Ti$_3$CrN$_4$ (Pm$\bar{3}$m)
functional: RPA@PBEsol
remark: doubtful: it includes the strain energy of another functional's geometry
formation energy per atom: -1.43 eV/atom

MgHg$_2$Te$_3$ (Cmc2$_1$)
functional: PET-OMAD-S (machine-learned potential)
Voigt–Reuss–Hill shear modulus: 10.20 GPa
Hill Young's modulus E$_H$: 28.08 GPa
ν$_{VRH}$: 0.376
polycrystalline P-wave velocity: 2.799 km/s
v$_t$ (polycrystal): 1.248 km/s
Θ$_D$ (elastic): 129.2 K

Pd$_5$SnSe$_2$ (I4/mmm), +3% biaxial strain in the (001) plane, other dimensions held
functional: rVV10
remark: doubtful
strain-induced change in total energy: 13.97 meV per atom

SrZnB$_2$O$_5$ (C2)
functional: DFT-r2SCAN
CBM effective mass: 0.50 mₑ

NiPd$_3$In$_8$ (Pm$\bar{3}$m)
functional: MACE-MPA-0 (machine-learned potential)
compression modulus: 68 GPa

NaMoTl$_2$F$_6$ (Fm$\bar{3}$m)
functional: DFT-HSE06
magnetic moment per atom: 0.30 μB/atom

wolframite indium orthotantalate
functional: DD-RSH-CAM+SOC
calculated minimum direct band gap: 6.780 eV

beta-tellurium(VI) oxide, +1.6% uniaxial strain along [0001], other dimensions held
functional: GW (G0W0 from HSE06)
calculated energy band gap: 3.66 eV
observed: unstrained TeO3 (VF3-type rhombohedral (phase I, beta-TeO3), R-3c): band gap 3.25 eV (powder)

InSnSb (P3m1)
functional: DFT-r2SCAN
lowest zone-center optical phonon frequency (negative if imaginary): 75.89 cm-1

Mg$_3$Rh$_2$PtIn$_3$ (P$\bar{6}$2m)
functional: DFT-r2SCAN
a-axis length: 7.588 Å
lattice constant c: 3.190 Å
theoretical density: 8.540 g/cm^3
average nearest-neighbor distance: 2.740 Å

ThSi2-type yttrium disilicide (I4$_1$/amd), +3% uniaxial strain along [100]
functional: HISS
calculated energy band gap: 0.00 eV
observed: unstrained YSi2 (phase not stated): band gap 0 eV (metallic, no gap)

CaBiS$_2$Cl (C2/m)
functional: DFT-PBEsol
directionally averaged hole effective mass (harmonic mean): 1.918 mₑ
Voigt–Reuss–Hill shear modulus: 17.67 GPa
Hill Young's modulus E$_H$: 44.92 GPa
ν$_{VRH}$: 0.271
polycrystalline P-wave velocity: 3.536 km/s